A15 Nb3Os (Pm-3n): calculated and measured properties

Density. Calculations give 11.35 g/cm³ with GGA-PBE, 11.42 g/cm³ with r²SCAN and 11.67 g/cm³ with GGA-PBEsol. Measurements give 11.59 g/cm³.

Band gap. Calculations give 0.00 eV with r²SCAN, 0.00 eV with MS2, 0.00 eV with revPBE, 0.00 eV with WC, 0.00 eV with PBEsol+SOC, 0.00 eV with TPSS, 0.00 eV with GGA-PBE, 0.00 eV with GGA-PBEsol and 0.00 eV with LDA. In the lab it is 0 eV (a metal, no gap).

Superconducting temperature. Calculations give 1.7 K with isotropic Eliashberg theory in r2SCAN and 1.8 K with anisotropic Eliashberg theory in r2SCAN. Measurements give 1.05 K and 1 K (A15).

Lattice constant a. Calculations give 5.157 Å with GGA-PBE and 5.111 Å with GGA-PBEsol. In the lab it is 5.14 Å (experimental value quoted from earlier compilations).

Volume. Calculations give 16.7 Å³/atom with WC, 17.18 Å³/atom with GGA-PBE, 17.04 Å³/atom with r²SCAN, 17.36 Å³/atom with SevenNet-l3i5 (machine-learned potential), 16.75 Å³/atom with PET-OMAD-S (machine-learned potential), 17.38 Å³/atom with SevenNet-0 (machine-learned potential), 16.39 Å³/atom with LDA, 17.38 Å³/atom with PET-OMat-S (machine-learned potential), 16.68 Å³/atom with GGA-PBEsol and 17.32 Å³/atom with revPBE. In the lab it is 16.79 Å³/atom (diffraction) and 16.93 Å³/atom (diffraction).